Simulation summary

| Formula | Space group | System | Method | Remark | Result | measured |
|---|---|---|---|---|---|---|
| AlBiSe | No. 11 | - | LDA | without LO-TO splitting | ω_max(Γ) 391 cm^-1 | - |
| L12 MnNi3 | Pm-3m | -1.6% biaxial strain in the (001) plane | PBEsol+DMFT | - | largest long-lived d-shell local moment in the paramagnetic state 3.393 μB; largest equal-time local magnetic moment of any d shell 3.584 μB | - |
| SrCo₂Al₉ | No. 191 | - | r²SCAN | - | length of lattice vector a 7.844 Å; length of lattice vector c 3.894 Å; ρ 3.588 g/cm³; average nearest-neighbor distance 2.498 Å | a = 7.899, c = 3.916 Å (powder XRD), density = 3.49 g/cm³ (single crystal, measured density) |
| Ta₂O₅ (tantalum(V) oxide) | No. 12 | ε_biax = -2% in the (100) plane | PBEsol | without LO-TO splitting | ω_max(Γ) 1011 cm^-1 | - |
| SrCdAsI | R-3m | -1% biaxial strain in the (0001) plane | r²SCAN+D3(BJ) | without LO-TO splitting | ω_max(Γ) 187 cm^-1 | - |
| HfNb₃CN₃ | No. 221 | - | LDA | - | cell volume per atom 11 A^3/atom | - |
| Ti₄Nb₃MoN₄ | No. 107 | - | SevenNet-l3i5 (machine-learned potential) | doubtful: it relaxed to a cell whose proportions differ from the given one's by over 8% | formation energy -1.1 eV atom⁻¹ | - |
| VB3 | R-3m | - | PBEsol | - | compression modulus 248 GPa | - |
| SiO2 | I4/m | - | PBEsol | - | lowest zone-center optical phonon frequency (negative if imaginary) 229.3 cm^-1 | - |
| Sc₂O₂Se | No. 164 | - | PBEsol | - | static dielectric constant 19 | - |
| chalcopyrite zinc silicon diarsenide | No. 122 | at p = 1.5 GPa | PBEsol | without LO-TO splitting | ω_max(Γ) 398 cm^-1 | - |
| Mg2HgZnSeTe3 | Cm | - | HISS | - | cell volume per atom 31 A^3/atom | - |